Computed values

* Sn3O5Te (space group Pmn21): r2SCAN+rVV10 volume per atom 15 Å³/atom
* Ag4Se (space group P21/m): r2SCAN+rVV10 volume per atom 18 Å³/atom
* ZrSiO4 (zirconium silicate) (space group P2/c): r2SCAN volume per atom 10 Å³/atom; vs expt.: ZrSiO4 (I41/amd): volume = 10.93 Å³/atom (diffraction)
* Ni2NbAs3 (space group Pmmn): r2SCAN+rVV10 volume per atom 15 Å³/atom
* Os8NbTa (space group Amm2): r2SCAN volume per atom 15 Å³/atom
* NbSr (space group P-3m1): r2SCAN volume per atom 40 Å³/atom
* GaVPt2 (space group I4/mmm): r2SCAN volume per atom 15 Å³/atom
* GaTaC (space group P3m1): r2SCAN volume per atom 14 Å³/atom